Simulation summary

InO4Ta in F-43m, No. 216 by PBEsol => atomic volume 29 Å³/atom; vs lab value: InO4Ta (P2/c): volume 11.98 Å³/atom (diffraction)
BrCs2IO8 in I-4m2, No. 119 by r²SCAN+D3(BJ) => effective mass of electrons 0.75 m₀
ClH2S2Y in P21/m, No. 11 by r²SCAN => maximum zone-centre phonon frequency ω_max of the modelled cell 2676 cm-1
4H-CSi, (11-20) biaxial strain, ε = -0.5% by PBEsol => atomic volume 10 Å³/atom; vs lab value: unstrained CSi (27-layer polytype, R3m): volume 10.34 Å³/atom (diffraction)